Calculated properties

* NaBaAgSiO4 (P212121): HSE theoretical energy gap 3.78 eV
* Nb$_{2}$S$_{4}$SnTl (P$\bar{3}$m1): r²SCAN+rVV10 theoretical density 6.16 g cm⁻³, formation energy with respect to competing phases 70 meV atom⁻¹, cohesion energy 4.94 eV per atom, N(E$_{F}$) 0.47 per eV per atom
* ordered In$_{0.2}$Al$_{0.8}$N (P2$_{1}$): HSE theoretical energy gap 4.17 eV [expt.: In0.2Al0.8N (alloy, P63mc): band gap = 4.44 eV (film, in the basal plane, 300 K, spectroscopic ellipsometry)]
* Al$_{3}$Ge$_{2}$O$_{14}$SbSr$_{3}$ (P321): r²SCAN magnetic moment 0.00 μB per atom
* Ag$_{3}$Se$_{4}$Sr$_{2}$ (P$\bar{3}$m1): r²SCAN atomic volume 26.7 Å³ per atom
* AlH$_{6}$MgNa (P321): r²SCAN theoretical density 1.48 g cm⁻³, formation energy with respect to competing phases 33 meV atom⁻¹, cohesion energy 2.46 eV per atom
* ZnMnTeO6 (P312): r²SCAN+U ΔH$_{f}$ -1.53 eV per atom
* FNPa (R$\bar{3}$m): r²SCAN ΔH$_{f}$ -2.86 eV per atom
* strontium selenite (P2$_{1}$/m): r²SCAN+rVV10 ΔH$_{f}$ -2.11 eV per atom [expt.: SrSeO3 (phase not stated): formation enthalpy = -250.4 kcal/mol, or -2.172 eV/atom (298 K)]
* CaGa$_{2}$Nd$_{2}$O$_{8}$Sr (P2$_{1}$): rev-vdW-DF2 (remark: 4f levels left out) theoretical energy gap 3.96 eV
* C$_{26}$Ca$_{27}$PdSe$_{9}$ (P3m1): B3LYP magnetic moment 0.00 μB per atom
* RuSiTe (P2$_{1}$/c): r²SCAN+rVV10 ΔH$_{f}$ -0.22 eV per atom
* Br$_{2}$S$_{2}$Ta (Fddd): r²SCAN (remark: with spin-orbit coupling) formation energy with respect to competing phases 42 meV atom⁻¹
* CuHgP$_{5}$Si$_{3}$ (001) (C2): r²SCAN E$_{surf}$ 0.52 J/m²
* Na3TaS4 (P-421c): HSE theoretical smallest direct gap 3.18 eV
* scandium oxyiodide (C2/m): HSE theoretical smallest direct gap 3.25 eV, theoretical energy gap including spin-orbit interaction 2.94 eV, theoretical density 4.27 g cm⁻³, formation energy with respect to competing phases -15 meV atom⁻¹
* Al$_{2}$Fe$_{5}$Ga (I4/mmm): r²SCAN μ$_{0M}$ 1.40 T, modulus of the electron spin polarization P(E$_{F}$) 44 %
* Au$_{2}$Cu$_{7}$Ga$_{2}$IrPt$_{4}$ (P2/m): r²SCAN theoretical energy gap 0.00 eV
* Bi$_{3}$Li$_{2}$RbS$_{3}$Se$_{3}$ (C2/m): r²SCAN+rVV10 theoretical energy gap 1.56 eV
* Ba$_{3}$O$_{6}$Sc$_{2}$ (I4/mmm): r²SCAN ΔH$_{f}$ -3.33 eV per atom
* GeHf$_{3}$N$_{2}$ (10$\bar{1}$0) (P6$_{3}$/mmc): r²SCAN E$_{surf}$ 1.69 J/m²
* CO$_{2}$Sc$_{2}$Ta (P6$_{3}$/mmc): r²SCAN magnetic moment 0.00 μB per atom
* ordered AlSb$_{0.5}$As$_{0.5}$ (P$\bar{4}$m2): r²SCAN+rVV10 atomic volume 25.8 Å³ per atom
* MnGa15As15Te (R3m): r²SCAN theoretical density 5.25 g cm⁻³, formation energy with respect to competing phases 27 meV atom⁻¹, cohesion energy 3.28 eV per atom
* Ba$_{5}$OTl$_{3}$ (P4/nmm): r²SCAN ΔH$_{f}$ -0.94 eV per atom
* AlB$_{3}$NSnTi$_{4}$ (P$\bar{6}$m2): r²SCAN modulus of rigidity 129 GPa, E-modulus 307 GPa
* In2GeTeSe (P3m1): r²SCAN+rVV10 theoretical energy gap 0.14 eV
* Cu$_{2}$Hf$_{6}$Li$_{2}$Os$_{5}$Sb$_{6}$ (100) (C2): r²SCAN WF 3.76 eV
* GaIrYb (Pnma): r²SCAN theoretical density 12.92 g cm⁻³, formation energy with respect to competing phases -10 meV atom⁻¹, cohesion energy 4.83 eV per atom, N(E$_{F}$) 0.84 per eV per atom
* KBa3Sn2TaO10 (I4mm): r²SCAN ΔH$_{f}$ -2.67 eV per atom
* silver aluminate (Pna2$_{1}$): r²SCAN bulk modulus B$_{0}$ 122 GPa
* CdO$_{3}$Po (R$\bar{3}$): r²SCAN ΔH$_{f}$ -1.15 eV per atom